DFT results

PBEsol+SOC run on NbRuCoAl [Pmmm, No. 47] finished: density of states within about 0.2 eV of the Fermi level = 0.701 states/eV per atom, largest spin moment on one atom = 0.612 μB, largest orbital moment on one atom, in size = 0.021 μB
GGA-PBEsol run on ScZr5Co6 [Immm, No. 71], without spin polarization finished: lattice constant a = 4.429 Å, lattice constant b = 6.239 Å, lattice constant c = 13.28 Å, density = 7.735 g/cm³, mean distance to the nearest neighbour = 2.689 Å
r2SCAN meta-GGA run on LuBr3 [P63/m, No. 176] finished: bulk modulus = 11 GPa
EAM (force field) run on TiAl2 [I41/amd, No. 141], (001) biaxial strain, ε∥ = +1.5%, ε⊥ = 0 finished: energy relative to the unstrained cell = 6.074 meV/atom, mean in-plane stress, positive in tension = 3.714 GPa
MS-PBEl run on Al2NiCu2 [I4/mmm, No. 139] finished: density of states within about 0.2 eV of the Fermi level = 0.298 states/eV per atom
MN15-L run on Co7In [Fm-3m, No. 225], under 5 GPa finished: density of states within about 0.2 eV of the Fermi level = 1.267 states/eV per atom, spin polarisation near the Fermi level = -79.22 %, largest spin moment on one atom = 2.000 μB
GGA-PBEsol run on Ru4PtCu3Al8 [Amm2] finished: density of states within about 0.4 eV of the Fermi level = 0.323 states/eV per atom
HSE06+D3 run on InGa7Se5S3 [P3m1, No. 156], -1.5% equibiaxial strain in (0001) finished: volume = 23.9 Å³/atom
DFT-LDA run on Sn3Ge3SeS3Te2 [P1, No. 1], P1 configuration, 50% heteroatomic pairs finished: calculated band gap = 0.00 eV
r2SCAN+D4 run on GaBN2 [P-6m2, No. 187], under 4 GPa finished: volume = 11.4 Å³/atom
DFT-LDA run on C4H12P10S8 [P-1, No. 2], under 2 GPa finished: hole mass (harmonic mean over directions) = 0.687 m_e
SevenNet-0+D3(BJ) (machine-learned potential) run on K2ZnCl4 [C2/m, No. 12] finished: bulk modulus = 22 GPa
HSE06 hybrid DFT run on TiFe4Ir [F-43m] (remark: doubtful: it includes the strain energy of another functional's geometry) finished: formation energy = -0.10 eV/atom
vdW-DF3-opt2 run on nevskite (BiSe) [P-3m1, No. 164], +4.5% shear deformation between [11-20] and [0001] finished: energy relative to the unstrained cell = 5.088 meV/atom, shear stress = 1.190 GPa
MACE-MPA-0 (machine-learned potential) run on MgCd2Zn4Te7 [R3m], +1.5% biaxial strain in the (0001) plane finished: energy relative to the unstrained cell = 3.418 meV/atom, mean in-plane stress, positive in tension = 1.099 GPa
MACE-MPA-0 (machine-learned potential) run on Fe2Co3Ge [P-3m1, No. 164] finished: formation energy = -0.13 eV/atom
DFT-LDA run on CCl3F3Si [C2/m, No. 12] finished: calculated smallest direct gap = 6.122 eV
v2-sregTM run on PbSnZnSe3 [I4mm, No. 107], under 4 GPa (remark: doubtful: the average over energy may be far from the value at the Fermi level itself, and can even change the other way) finished: density of states within about 0.2 eV of the Fermi level = 0.115 states/eV per atom
r2SCAN+D3(BJ) run on In3B3N4P2 [Amm2, No. 38], under 15 GPa finished: density of states within about 0.4 eV of the Fermi level = 0.187 states/eV per atom
mBEEF run on Sc2Cr2CSi2 [C2/m, No. 12], +3% uniaxial deformation along [001] finished: density of states within about 0.2 eV of the Fermi level = 0.340 states/eV per atom
rev-vdW-DF2 run on beta-GaS [P63/mmc], -1.5% uniaxial strain along [11-20] finished: hole mass (harmonic mean over directions) = 0.391 m_e, energy relative to the unstrained cell = 1.735 meV/atom, uniaxial stress, positive in tension = -1.619 GPa
r2SCAN meta-GGA run on TlPtF3 [Pm-3m, No. 221] finished: formation energy = -1.31 eV/atom
M06 run on LaSc3As4Se4 [Pm], +0.75% biaxial strain in the (010) plane finished: calculated band gap = 1.08 eV
GW (G0W0 from HSE06) run on In2TeSe [P3m1] finished: calculated band gap = 1.14 eV
r2SCAN meta-GGA run on SrO2 [I4/mmm, No. 139], under 6 GPa finished: volume = 13.2 Å³/atom [measured: SrO2 (I4/mmm) at ambient pressure: volume = 13.76 Å³/atom (diffraction)]
HSE06 hybrid DFT run on Rb2PdSSe [C2/m], C2/m order with 50% unlike pairs finished: volume = 28.2 Å³/atom
PBE0@PBE run on MgLaLuO4 [Aem2, No. 39] finished: calculated smallest direct gap = 6.618 eV
r2SCAN+D3(BJ) run on B5P2AsSb2 [Imm2, No. 44] finished: volume = 14.3 Å³/atom
DFT-LDA run on Ca5Mg [C2/m, No. 12] finished: density of states within about 0.2 eV of the Fermi level = 1.174 states/eV per atom
GGA-PBEsol run on Ti6PdSe2 [P-62m, No. 189] finished: lowest optical phonon at the zone centre (negative if imaginary) = 119.2 cm⁻¹
PET-OMat-S (machine-learned potential) run on Au3Ag6Sn2Bi [P3m1] finished: formation energy = 0.00 eV/atom
GGA-PBEsol run on BeHgPbSe4 [Ama2, No. 40] finished: density of states within about 0.4 eV of the Fermi level = 0.340 states/eV per atom, energy relative to the I-4 order = 32.66 meV/atom